{"formula": "hexagonal CsRbY2O4", "sg": "P-6m2", "xc": "HSE06+BSE", "refractive index at 589 nm including excitonic effects": 2.079}
{"formula": "rhombohedral BaPtAl2", "sg": "R3m", "xc": "PBEsol", "Debye temperature derived from elastic moduli [K]": 240.0}
{"formula": "orthorhombic Ti4Ru3Al", "sg": "Pmmm", "xc": "HSE06", "computed E_gap [eV]": 0.00}
{"formula": "cubic Nb6PdAu", "sg": "Pm-3", "xc": "PBEsol", "bulk modulus B0 [GPa]": 202}
{"formula": "GaPSiTe", "sg": "P3m1", "xc": "rev-vdW-DF2", "lowest optical-branch frequency at the BZ center (negative for an imaginary mode) [1/cm]": 70.70}
{"formula": "In3Al2As3Sb2", "sg": "R3m", "case": "+3% biaxial strain in the (10-10) plane, other dimensions held", "xc": "HSE06", "strain energy Es [meV atom⁻¹]": 20.37, "direction-averaged in-plane stress σip (positive for tension) [GPa]": 3.541}
{"formula": "ScAlN2", "sg": "R3m", "case": "on the lattice of GaAlN2", "xc": "PBEsol", "hole conductivity effective mass (directional harmonic mean) [m0]": 3.063}
{"formula": "orthorhombic BeZn3S2Se2", "sg": "Cmm2", "case": "-0.5% (001) biaxial strain", "xc": "GLLB-SC", "computed E_gap [eV]": 3.57}
{"formula": "tetragonal AgAlSnS4", "sg": "I-4", "xc": "WC", "remark": "doubtful: it includes the strain energy of another functional's geometry", "ΔEf [eV/atom]": -0.58}
{"formula": "monoclinic Ga3TeSe2", "sg": "Cm", "case": "+1% (001) biaxial strain", "xc": "PET-OMAD-S+D3(BJ) (machine-learned potential)", "lowest optical-branch frequency at the BZ center (negative for an imaginary mode) [1/cm]": 45.34}
{"formula": "Heusler ScCo2Sn", "case": "under an applied pressure of 5 GPa", "xc": "OFR2", "volume per atom [A^3/atom]": 14.0, "measured": "ScCo2Sn (Fm-3m) at ambient pressure: volume = 14.81 Å³/atom (diffraction)"}
{"formula": "BaPt2B2C", "sg": "I4/mmm", "xc": "PBEsol", "ρ(300 K) [uOhm cm]": 15.4}
{"formula": "orthorhombic ReMoS4", "sg": "Amm2", "xc": "r2SCAN+rVV10", "density of states within about 0.2 eV of the Fermi energy [states/eV per atom]": 0.507}
{"formula": "RbK2Bi", "sg": "Fm-3m", "xc": "r2SCAN", "remark": "without LO-TO splitting", "top zone-centre optical mode [1/cm]": 109}
{"formula": "hexagonal YHBrI", "sg": "P6_3mc", "xc": "vdW-DF", "volume per atom [A^3/atom]": 26.4}
{"formula": "tetragonal NbRuCu", "sg": "I4mm", "xc": "r2SCAN", "volume per atom [A^3/atom]": 14.5}
{"formula": "LiInS2", "sg": "P-3m1", "xc": "PBEsol", "remark": "without LO-TO splitting", "top zone-centre optical mode [1/cm]": 346, "measured": "LiInS2 (Pna21): highest zone-centre phonon = 400.4 cm⁻¹ (single crystal, polarized infrared reflectivity fit)"}
{"formula": "monoclinic SrTe2", "sg": "C2/c", "xc": "HSE06", "computed direct gap Eg,dir [eV]": 0.888}
{"formula": "CuCdInS3", "sg": "Cm", "xc": "LDA", "volume per atom [A^3/atom]": 21.6}
{"formula": "cubic ScZrNi2", "sg": "Fm-3m", "xc": "SevenNet-l3i5 (machine-learned potential)", "remark": "without LO-TO splitting", "top zone-centre optical mode [1/cm]": 205}
{"formula": "Rb2NbSeCl5", "sg": "I4mm", "xc": "r2SCAN", "total (electronic + ionic) dielectric constant": 8.3}
{"formula": "rhombohedral Ta3Sb2", "sg": "R-3m", "xc": "PBEsol", "remark": "without LO-TO splitting", "top zone-centre optical mode [1/cm]": 212}
{"formula": "rhombohedral magnesium metasilicate", "sg": "R32", "xc": "LDA", "hole conductivity effective mass (directional harmonic mean) [m0]": 2.727}
{"formula": "triclinic Hg6S2TeSe3", "sg": "P1", "xc": "HSE06", "ΔEf [eV/atom]": -0.27}